Computed values

[DFT-HSE06] rhombohedral GaSiP (R3m, #160): computed minimum direct band gap = 2.083 eV
[GW (G0W0@PBE)] trigonal GaAl2P3 (P3m1, #156), under uniaxial strain of +3% in the [0001] direction, other dimensions fixed: computed minimum direct band gap = 2.770 eV
[DFT-HSE06] rhombohedral PbSnS2 (R3m, #160): computed minimum direct band gap = 1.557 eV
[HISS] rhombohedral ordered In0.2Ga0.2Al0.6As (R3m, #160), at the lattice parameters of InGaAl3P5: computed minimum direct band gap = 2.100 eV
[r²SCAN+rVV10] monoclinic NaLi2V3O6 (Cm, #8): computed minimum direct band gap = 0.977 eV
[DFT-PBEsol] monoclinic ordered Mg0.25Zn0.75Te (Pm, #6): computed minimum direct band gap = 1.263 eV [measured: Mg0.25Zn0.75Te (alloy, F-43m): band gap 2.4 eV (UV-vis-NIR transmittance)]
[PBEsol0] MgCd4SSe4 (R3m): computed minimum direct band gap = 2.376 eV
[DFT (LDA)] 8H-SiC (P63mc), +0.5% biaxial strain in the (0001) plane: computed minimum direct band gap = 2.816 eV [measured: unstrained SiC (3C, F-43m): smallest direct gap 6.0 eV (298 K)]
[BEEF-vdW] tetragonal Rb2BeO2 (I4/mmm, #139), at the lattice parameters of K2BeO2: computed minimum direct band gap = 3.050 eV
[PBEsol+D3] δ-GaSe (P63mc), +2% uniaxial strain along [11-20], other dimensions held: computed minimum direct band gap = 0.575 eV [measured: GaSe (P63mc): band gap 2.3 eV (film, 3 layers, 77 K, scanning tunnelling spectroscopy)]
[DFT-HSE06] Mo4Se5Te3 (P3m1): computed minimum direct band gap = 0.755 eV
[HISS] tetragonal lanthanum oxyfluoride (LaOF) (P4/nmm, #129): computed minimum direct band gap = 4.522 eV
[TM] rhombohedral Sb3AlPAs3 (R3m, #160) (remark: doubtful: it relaxed to a cell whose proportions differ from the given one's by over 8%): computed minimum direct band gap = 0.701 eV
[DD-r²SCANH] monoclinic Sr2Ca4TeSe5 (C2, #5): computed minimum direct band gap = 4.047 eV
[DFT (LDA)] orthorhombic trifluorophosphine (PF3) (Ama2, #40), under an applied pressure of 0.5 GPa: computed minimum direct band gap = 5.583 eV
[B3PW91] hexagonal GaBNAs (P-6m2, #187), ε_biax = +0.5% in the (0001) plane: computed minimum direct band gap = 1.076 eV
[HISS] cubic YAlF6 (Fm-3m, #225): computed minimum direct band gap = 10.70 eV
[DSH] Sr3CaN2F2 (R-3m): computed minimum direct band gap = 3.356 eV
[B3PW91] CdZnS2 (R3m): computed minimum direct band gap = 2.715 eV
[DFT-HSE06] GaAl3N3P (Cm), -1.5% biaxial strain in the (010) plane: computed minimum direct band gap = 1.093 eV, energy difference ΔE with respect to the unstrained lattice = 5.589 meV per atom, mean in-plane stress (negative in compression) = -4.667 GPa
[DFT-r2SCAN] orthorhombic lead(IV) sulfide (PbS2) (Pnnm, #58): computed minimum direct band gap = 1.192 eV
[DFT-PBEsol] TaIrGe (F-43m): computed minimum direct band gap = 1.603 eV
[TASK] r-boron nitride (R3m, #160): computed minimum direct band gap = 6.330 eV [measured: BN (hexagonal (layered), P63/mmc): smallest direct gap 6.42 eV (film, 300 K, photocurrent excitation spectroscopy)]
[PBE0+SOC] rhombohedral ordered In0.5Ga0.25Al0.25Sb (R3m, #160): computed minimum direct band gap = 0.758 eV
[DFT-HSE06] monoclinic AuAsO2 (P21/m, #11), ε_biax = +0.8% in the (001) plane: computed minimum direct band gap = 2.771 eV
[HSE12s] tetragonal ordered Mg0.5Zn0.5O (I41/amd, #141), -2.4% strain applied along the [001] axis: computed minimum direct band gap = 5.370 eV [measured: Mg0.5Zn0.5O (alloy, P63mc): band gap 4.5 eV (film)]
[DFT (LDA)] trigonal Cd3HgZn2Te6 (P3m1, #156): computed minimum direct band gap = 0.411 eV
[DFT-HSE06] monoclinic ZnSiPSb (Cc, #9), ε_biax = +1.5% in the (001) plane: computed minimum direct band gap = 1.311 eV
[r²SCANh] stannite-type CuZn2InS4, under uniaxial strain of +2.4% in the [110] direction, other dimensions fixed: computed minimum direct band gap = 1.783 eV
[rev-vdW-DF2] rhombohedral gallium(II) sulfide (GaS) (R-3m, #166), -3% strain applied along the [11-20] axis: computed minimum direct band gap = 1.563 eV [measured: GaS (3-layer polytype, R-3m): band gap 2.55 eV (film, room-temperature photoluminescence)]
[DFT-HSE06] cubic Na3Sb (Fm-3m): computed minimum direct band gap = 1.088 eV [measured: Na3Sb (hexagonal, Na3As type, P63/mmc): band gap 1.1 eV (n-type)]
[SCAN] Ag2Al2Se2TeS (P1), at 6 GPa: computed minimum direct band gap = 1.896 eV